Calculated properties

## Zn2Cd3STe4 (space group R3m)
DFT-PBEsol results
bulk modulus K: 47 GPa

## MgCd5S4Te2 (space group Cm)
DFT-PBEsol results
enthalpy of formation: -0.63 eV/atom

## Lu4N2TeSSe (space group Cm)
DFT-r2SCAN results
max. Γ phonon freq. (computed cell): 677.9 cm⁻¹
ΔE_mix vs. C2/m Lu4N2S2Se and C2/m Lu4N2Te2Se: 23.93 meV per atom

## Ca6ZrSe8 (calcium zirconium selenide) (space group Fm-3m), at 4 GPa
DFT-r2SCAN results
wavenumber of the lowest-lying optical phonon at the Brillouin zone centre (negative if imaginary): 78.73 cm⁻¹
mean electronic dielectric constant ε∞: 5.624
orientationally averaged refractive index in the long-wavelength limit: 2.371
birefringence Δn (ne − no): 0.000

## SnCa2Te2Se (space group C2/m)
DFT-PBEsol results
remark: doubtful: it relaxed to a cell whose proportions differ from the given one's by over 8%
bulk modulus K: 45 GPa

## CsRbZn2P2 (space group P-3m1)
HSEsol results
calculated minimum direct energy gap: 1.308 eV

## intermetallic Nb4W5 (space group P-3m1)
PET-OMat-S (machine-learned potential) results
wavenumber of the lowest-lying optical phonon at the Brillouin zone centre (negative if imaginary): 103.4 cm⁻¹

## PbSiP2 (space group I-42d)
DFT-r2SCAN results
remark: doubtful: the gap is so narrow that the bands may be crossed or inverted
calculated minimum direct energy gap: 0.512 eV

## Li3Tl2Br5 (space group C2/m), -0.5% biaxial strain in the (001) plane
DFT-PBEsol results
static εr: 14.1

## BaMgBiF (barium magnesium bismuth fluoride) (space group P4/nmm), biaxially strained by +2% in the (001) plane
DFT-r2SCAN results
unit-cell edge length a: 4.760 Å
c lattice constant: 9.657 Å
mass density: 5.913 g/cm³
avg. NN distance rNN: 2.832 Å
shortest F–neighbor distance in the first coordination shell: 2.698 Å
maximum distance from F to its first-shell neighbors: 2.698 Å
experiment: unstrained BaMgBiF (LaOAgS-type (1111) tetragonal, P4/nmm): a = 4.636, c = 9.86 Å (293 K, powder XRD)

## intermetallic Mg4PdSn (space group I422)
revTPSS results
density of states N(E) averaged over approximately EF ± 0.2 eV: 0.434 states/eV per atom

## ordered AlP0.25Sb0.75 (space group I-42m)
DFT-r2SCAN results
volume per atom: 26.9 Å^3/atom

## CdSnS3 (cadmium tin sulfide) (space group R-3), lattice fixed to that of ZnSnS3
HSE06+D3(BJ) results
calculated minimum direct energy gap: 2.222 eV

## intermetallic NbPt2Al (space group P4/mmm)
DFT-PBEsol results
density of states N(E) averaged over approximately EF ± 0.2 eV: 0.651 states/eV per atom
Fermi velocity averaged over the Fermi surface: 4.147 10⁵ m/s
Voigt–Reuss–Hill shear modulus: 81.77 GPa
polycrystalline Young's modulus (Hill): 219.3 GPa
c11: 309.7 GPa
c12: 161.5 GPa

## beta-zirconium monosilicide
AM05 results
remark: without LO-TO splitting
highest phonon wavenumber at q = 0 (without LO–TO splitting): 419 cm⁻¹

## WC-type niobium(III) nitride, -2% uniaxial deformation along [11-20]
PBEsol+DMFT results
calculated energy gap: 0.00 eV
experiment: unstrained NbN (δ, cubic, Fm-3m): band gap = 0 eV (a metal, no gap)